Formula & Space group & System & Functional & Remark & Result & measured \\
\hline
orthorhombic TiTa₆WP₈ & Cmm2 & - & r2SCAN meta-GGA & - & volume 15 Å³ per atom & - \\
monoclinic lithium antimonate & C2/m & - & r2SCAN meta-GGA & - & density 5.06 g/cm³; cohesive energy 4.37 eV/atom & - \\
rhombohedral YSc(BO₃)₂ & R-3 & (10-14) facet & DD-RSH-CAM, as a correction to r2SCAN & about 0.9 eV more on a face of like energy & ionisation energy by DD-RSH-CAM 9.22 eV; electron affinity by DD-RSH-CAM 0.37 eV & - \\
tetragonal BeGa₂SnP₄ & I-4 & - & r2SCAN+rVV10 & - & formation energy -0.4 eV per atom & - \\
cubic CoCuGa₂ & Fm-3m & - & r2SCAN meta-GGA & - & formation energy 0.0 eV per atom & - \\
orthorhombic zinc diphosphide & Pna2₁ & - & HSE06 hybrid DFT & - & density-of-states mass of the holes in HSE06 1.35 mₑ; complexity factor of the holes in HSE06 3.9; hole mass in HSE06, in the lightest direction 0.40 mₑ; hole mass in HSE06, in the heaviest direction 0.69 mₑ; least vertical distance from the holes' band to the next, near its edge, in HSE06 0.00 eV; assured complexity factor of the holes in HSE06 2.2 & - \\
tetragonal Ta₁₄W₂Bi & I4/mmm & no spin & r2SCAN+rVV10 & - & formation energy 0.1 eV per atom & - \\
monoclinic titanium trisulfide & P2₁/m & - & r2SCAN+D3 & - & computed band gap 0.5 eV & band gap = 0.9 eV (77 K, photocurrent spectroscopy) \\
triclinic Fe₁₇V₂O₄(PO₄)₁₁ & P1 & - & r2SCAN+U & - & formation energy -2.2 eV per atom & - \\
SmCu(CN2)2 & R-3m & - & r2SCAN meta-GGA & - & density 3.69 g/cm³; energy above competing phases 215 meV/atom & - \\
monoclinic Ag₃Au₆Zn & P2₁/m & - & r2SCAN meta-GGA & - & bulk modulus 131 GPa & - \\
rhombohedral V₂CN & R-3m & - & r2SCAN meta-GGA & - & largest atomic moment 0.52 μB; magnetisation 0.00 T; size of the spin polarisation at Fermi level 0.00 %; lead of parallel spins over the best other order -7 meV per magnetic atom & - \\
Ba7NiNb16O48 & P1 & - & r2SCANh & - & net magnetic moment 0.0 μB per atom & - \\
rhombohedral PbLu₁₅Ti₁₆O₅₆ & R-3m & - & r2SCAN meta-GGA & - & net magnetic moment 0.0 μB per atom & - \\
hexagonal boron nitride & - & - & HSE06+D3 & - & formation energy -1.4 eV per atom & formation enthalpy = -254.4 kJ/mol, or -1.318 eV/atom (hexagonal, 298 K) \\
orthorhombic Sc₃Hf₄Ge₆Te & Pmmn & - & r2SCAN+rVV10 & - & bulk modulus 91 GPa & - \\